compound & symmetry & case & functional & remark & result & expt. \\
\hline
Sr2CdSe3 & Immm & - & HSE06 & - & calculated band gap 2.29 eV & - \\
Ba$_2$Hg$_3$Ga & Pmm2, #25 & on the lattice of Ba2Ag3Ga & HSE06 & doubtful & density of states within about 0.2 eV of the Fermi level 0.625 states/eV per atom & - \\
ZnAl$_4$P$_4$S & R3m, #160 & on the lattice of ZnGa4P4S & HSE06 & - & lowest optical phonon at the zone centre (negative if imaginary) 63.84 cm⁻¹ & - \\
IrAgTe$_4$ & P2/m, #10 & at 1 GPa & HSE06 & - & lowest optical phonon at the zone centre (negative if imaginary) 57.83 cm⁻¹ & - \\
monoclinic MgWO$_4$ & - & - & HSE06+BSE & - & binding energy of the lowest direct exciton 1.113 eV; energy of the lowest bright exciton 3.939 eV; refractive index at 589 nm with excitons 2.212 & refractive index 2.2027 (at 633 nm, greatest principal value, prism coupler) \\
Pb3SnS4 & Amm2 & +1.6% biaxial strain in the (001) plane & r2SCAN & - & calculated smallest direct gap 1.321 eV & - \\
TlCdFBr2 & P21/m & +1% biaxial strain in the (001) plane, other dimensions held & r2SCAN+rVV10 & - & calculated smallest direct gap 3.683 eV & - \\
SrAg$_2$GeP & I4mm, #107 & - & MACE-MPA-0 (machine-learned potential) & - & shear modulus (Hill average) 29.49 GPa; Young's modulus (Hill average) 75.99 GPa; elastic constant C11 105.6 GPa; elastic constant C12 24.72 GPa; elastic constant C13 46.16 GPa; elastic constant C33 93.66 GPa & - \\
BaAs2Sb & C2/m & - & r2SCAN & - & bulk modulus 35 GPa & - \\
KNaTa$_2$O$_6$ & Fm-3m, #225 & - & PBEsol & without LO-TO splitting & top optical phonon 945 cm⁻¹ & - \\
ZrTe$_2$ & R-3m, #166 & - & SCAN+rVV10 & - & volume 31.5 Å³ per atom & - \\
Hf$_2$CCd & R3m, #160 & - & r2SCAN+rVV10 & doubtful: it includes the strain energy of another functional's geometry & energy of formation -0.66 eV per atom & - \\
KLiBeTe$_2$ & P3m1, #156 & - & HSE06 & - & lowest optical phonon at the zone centre (negative if imaginary) 57.36 cm⁻¹ & - \\
ZrSnS3Te & P3m1 & - & r2SCAN+rVV10 & without LO-TO splitting & top optical phonon 336 cm⁻¹ & - \\
Al$_2$ZrN$_2$ & C2/m, #12 & - & BEEF-vdW & - & volume 11.8 Å³ per atom & - \\
B$_4$NP$_3$ & P3m1, #156 & - & r2SCAN+rVV10 & - & mean electron mass 0.28 electron masses & - \\
orthorhombic Sb$_2$Se$_3$ & Pnma, #62 & - & rVV10 & - & calculated band gap 0.75 eV & band gap 1.2 eV (300 K) \\
Ge3C & R3m & - & GFN1-xTB (tight binding) & - & density of states within about 0.2 eV of the Fermi level 0.125 states/eV per atom; shear modulus (Hill average) 29.18 GPa; Young's modulus (Hill average) 79.29 GPa; elastic constant C11 118.1 GPa; elastic constant C12 87.05 GPa; elastic constant C13 60.15 GPa & - \\
InBN$_2$ & P-4m2, #115 & at 4.5 GPa & PET-MAD-S 1.6 (machine-learned potential) & - & volume 9.8 Å³ per atom & - \\
BaSrCa$_2$P$_2$O & I4mm, #107 & - & HSE06 & - & density 3.692 g/cm³; mean distance to the nearest neighbour 2.667 Å; lattice constant a 4.600 Å; lattice constant c 16.29 Å; mean distance from the P site to its 9 nearest neighbours 3.222 Å & - \\
La$_3$O$_4$Br & P4/mmm, #123 & - & r2SCAN & - & mean electron mass 0.53 electron masses & - \\
La$_2$ZnGa & Pmm2, #25 & - & r2SCAN & - & volume 25.8 Å³ per atom & - \\
Pb$_5$SSe$_3$Te & I4mm, #107 & -2.25% uniaxial strain along [001], other dimensions held & WC & - & calculated smallest direct gap 0.187 eV & - \\
zinc-blende SnGe & - & at 1 GPa & r2SCAN & - & volume 28.3 Å³ per atom & - \\